DFT results

Ge₂Bi₂Te₅ (space group Cm, no. 8); WC (remark: doubtful: it includes the strain energy of another functional's geometry); formation energy -0.10 eV/atom [measured: Ge2Bi2Te5 (P-3m1): formation enthalpy -210 kJ/mol, or -0.2418 eV/atom (powder, 298 K, EMF of concentration cells)]
GaAlPSb (space group P3m1); MACE-MPA-0 (machine-learned potential) (remark: without LO-TO splitting); highest zone-center phonon 368 cm-1
zinc-blende InP (space group F-43m, no. 216), (110) in-plane biaxial strain of +1.2%; Vashishta (force field); energy relative to the unstrained cell 2.797 meV/atom; mean in-plane stress, positive in tension 1.468 GPa
ZB GaAs, (001) in-plane biaxial strain of -2.4%; PBE; lowest optical phonon at the zone centre (negative if imaginary) 260.4 cm⁻¹
Suzuki-type Li6MgCl8 (space group Fm-3m); MACE-MPA-0 (machine-learned potential); volume 18.7 Å³/atom
MnP-type NiSi (space group Pnma), -1% uniaxial strain along [001]; PBEsol; density of states within about 0.2 eV of the Fermi level 0.277 states/eV per atom
LaN (space group Fm-3m, no. 225), in the unit cell of InN; PBE; elastic constant C44 17.23 GPa; Poisson's ratio (Hill average) 0.420
TaW₂Si₆ (space group C2/m, no. 12); PET-OMat-S (machine-learned potential); formation energy -0.35 eV/atom